Computed values

Task: estimate the PBE+U result for hexagonal Mn<sub>2</sub>Zn<sub>2</sub>Ga<sub>2</sub>O<sub>7</sub> (space group P6<sub>3</sub>/mmc).
Answer: cell length a 3.292 angstrom and cell parameter along the c axis 33.94 angstrom

Q: What does PBE0@PBE give for KLuS2 (space group R-3m)?
A: The computed band gap is 4.14 eV.
Experimentally, KLuS2 (R-3m) has an optical gap of 4.03 eV (at room temperature, by photoluminescence excitation, on Eu-doped single-crystalline platelets).

Task: estimate the PET-MAD-S 1.6 (machine-learned potential) result for trigonal InGaPAs (space group P3m1) (under uniaxial strain of -3% in the [0001] direction, other dimensions fixed).
Answer: strain energy per atom 10.36 meV per atom and axial stress under uniaxial loading (tensile positive) -4.619 GPa

Q: What does PBE give for a sheet of ReMo2S3Se3 (ε_biax = +2% in plane)?
A: The average DOS within approximately ±0.2 eV of the Fermi level is 0.412 states/eV per atom, the strain energy per atom is 7.672 meV per atom and the mean in-plane 2D stress (positive = tensile) is 2.062 N/m.

Task: estimate the LDA result for hexagonal Ag<sub>3</sub>Sn (space group P-6m2) (P = 10 GPa).
Answer: average DOS within approximately ±0.2 eV of the Fermi level 0.255 states/eV per atom and average Fermi velocity 12.36 10⁵ m/s

Q: What does r2SCAN give for TiCu (space group R-3m) (remark: without LO-TO splitting)?
A: The highest Γ-point phonon frequency is 250 1/cm.

Task: estimate the PBE+D3(BJ) result for monoclinic gallium(III) oxide (remark: doubtful: it includes the strain energy of another functional's geometry).
Answer: E<sub>form</sub> -1.89 eV/atom
As measured, Ga2O3 (C2/m) has a formation enthalpy of -1089.1 kJ/mol, or -2.2576 eV/atom (monoclinic, 298 K).

Q: What does LDA give for cubic RuSi<sub>2</sub> (space group Fm-3m) (remark: without LO-TO splitting)?
A: The highest Γ-point phonon frequency is 270 1/cm.

Task: estimate the PBE+D3(BJ) result for hexagonal ReSSe (space group P-6m2).
Answer: average DOS within approximately ±0.2 eV of the Fermi level 0.826 states/eV per atom, shear modulus (VRH average) 29.84 GPa, VRH-averaged elastic modulus E 70.33 GPa, single-crystal elastic constant C11 82.02 GPa, single-crystal elastic constant C12 -5.67 GPa and single-crystal elastic constant C13 26.86 GPa

Task: estimate the AM05 result for monoclinic PdReSe<sub>2</sub>Te<sub>2</sub> (space group Pm) (keeping the PtReSe<sub>2</sub>Te<sub>2</sub> lattice).
Answer: average DOS within approximately ±0.2 eV of the Fermi level 0.572 states/eV per atom

Q: What does AM05 give for RuB2 (space group Pmmn)?
A: The average DOS within approximately ±0.4 eV of the Fermi level is 0.239 states/eV per atom.

Q: What does PBE+D3(BJ) give for trigonal InGa<sub>3</sub>Te<sub>2</sub>Se<sub>2</sub> (space group P3m1) (under uniaxial strain of +2% in the [0001] direction, other dimensions fixed)?
A: The computed band gap is 0.18 eV.